r2SCAN50 gives CaAg2Se2 [#164] a calculated lowest direct bandgap of 4.004 eV.
B1WC gives ordered Mg0.5Cd0.25Zn0.25S [#160] a calculated lowest direct bandgap of 2.939 eV.
As measured, GaP (P63mc) has a band gap of 2.19 eV (nanostructure, film, 10 K, photoluminescence excitation). DFT-LDA predicts that 2H-GaP (+1.5% biaxial strain in the (11-20) plane) has a calculated lowest direct bandgap of 1.215 eV.
BLYP predicts that ordered Cd0.6Zn0.4S [#119] has a calculated lowest direct bandgap of 1.290 eV.